Computed values

GeO2 in P63/mmc / rigid-ion Morse (force field) / volume 21 Å³ per atom [lab value: GeO2 (P42/mnm): volume = 9.20 Å³/atom (diffraction)]
AgCuSn2 in P4mm / r²SCAN / average DOS within approximately ±0.2 eV of the Fermi level 0.409 states/eV per atom / Fermi velocity averaged over the Fermi surface 9.486 10⁵ m/s
GeS in R3m / GW (G₀W₀@PBE) (remark: doubtful: the step to a band edge, which was taken from another method's bands, may not hold here) / calculated band gap E_g 0.2 eV [lab value: GeS (orthorhombic layered, Pnma): band gap = 1.69 eV (80 K, optical absorption)]
ScIn3Ga2N6 in Cm, on the lattice of ScIn3Al2N6 / GGA-PBEsol / mean distance to the closest neighbouring atom 2.003 Å / Ga-site bond length averaged over the 4 nearest neighbours 1.974 Å
SiGeN2O in Cc, +2% [100] uniaxial strain, lateral dimensions fixed / PET-MAD-S 1.6+D3(BJ) (machine-learned potential) / strain-induced change in total energy 3.530 meV/atom / uniaxial tensile stress (negative in compression) 4.509 GPa
rock-salt HfC in Fm-3m, -1% biaxial strain in the (001) plane / RPBE / softest optical mode frequency at q = 0 (negative if unstable) 404.3 1/cm
Li3PS2Se2 in P21 / PBE0@PBE / calculated band gap E_g 3.5 eV
W in Im-3m, -1% biaxial strain in the (110) plane / GGA-PBEsol / ρ_calc 19.65 g/cm^3 / mean distance to the closest neighbouring atom 2.705 Å / d_min(W–first shell) 2.705 Å / maximum first-shell W–neighbour separation r_max 2.740 Å / (110) out-of-plane strain 0.910 % [lab value: unstrained W (bcc, Im-3m): density = 19.3 g/cm³ (wire)]
EuPtAlGe2 in Imm2 / MACE-MPA-0 (machine-learned potential) / softest optical mode frequency at q = 0 (negative if unstable) 65.80 1/cm
D022 NbGa3 / r²SCAN / volume 16 Å³ per atom [lab value: volume = 15.69 Å³/atom (diffraction)]
MoN in P63mc, under 8 GPa / GGA-PBE / softest optical mode frequency at q = 0 (negative if unstable) 83.89 1/cm
Ba3MgSn4O12 in Pmm2 / GGA-PBEsol (remark: doubtful) / hole effective mass m_h* harmonically averaged over directions 2.215 m_e
LaMnSbO in P4/nmm / r²SCAN (remark: not the ground state) / average DOS within approximately ±0.2 eV of the Fermi level 0.389 states/eV per atom / spin polarization around the Fermi energy -44.56 % / maximum local spin moment 4.021 μ_B [lab value: ordered moment = 3.45 μB (for Mn, 1.5 K, neutron powder diffraction)]
Zr2V3W4Mo in Cmm2, [010] axis strained uniaxially by +1% / GGA-PBEsol / average DOS within approximately ±0.2 eV of the Fermi level 0.951 states/eV per atom / strain-induced change in total energy 0.999 meV/atom / uniaxial tensile stress (negative in compression) 2.103 GPa
CdSn5O6 in Pmm2, -1.5% (001) biaxial strain / PBE+D3(BJ) (remark: doubtful) / average DOS within approximately ±0.4 eV of the Fermi level 0.130 states/eV per atom
Ni4Ag5Sn3 in P3m1 / GGA-PBEsol / volume 16 Å³ per atom